Calculated properties

| formula | symmetry | expt. | method | formation energy per atom [eV per atom] |
|---|---|---|---|---|
| Sr3Mg4Si4 | Immm | - | OFR2 | -0.4 |
| olivine-type MnMgGeO4 | - | - | r2SCAN+U | -2.3 |
| monoclinic Pd15RuB8 | No. 8 | - | DFT (r2SCAN) | -0.3 |
| inverse perovskite TlCa3N | - | - | DFT (r2SCAN) | -0.8 |
| γ-TaON | - | - | r2SCANh | -2.2 |
| FeNdO3 perovskite | - | formation enthalpy -1360 kJ/mol (compiled experimental thermochemistry) | DFT (r2SCAN) | -2.7 |
| Ag6Au7 | R-3m | - | DFT (r2SCAN) | 0.0 |
| orthorhombic NbSr2O4 | No. 64 | - | DFT (r2SCAN) | -3.0 |
| Sr7ZnAl16Si16O64 | P1 | - | DFT (LDA) | -3.3 |
| monoclinic Nb3TaSe2 | No. 12 | - | r2SCAN+rVV10 | -0.6 |
| TaBeB | P-6m2 | - | DFT (r2SCAN) | -0.7 |
| orthorhombic ZnCsI3 | No. 36 | - | r2SCAN+rVV10 | -1.1 |
| monoclinic In2Zn3F8 | No. 12 | - | DFT (r2SCAN) | -2.3 |
| triclinic Sr4Mg4Co3SnP8O32 | No. 1 | - | r2SCANh | -2.7 |
| orthorhombic RuSn11O24 | No. 47 | - | DFT (r2SCAN) | -1.8 |
| triclinic ReTa3Bi12O28 | No. 1 | - | DFT (r2SCAN) | -1.8 |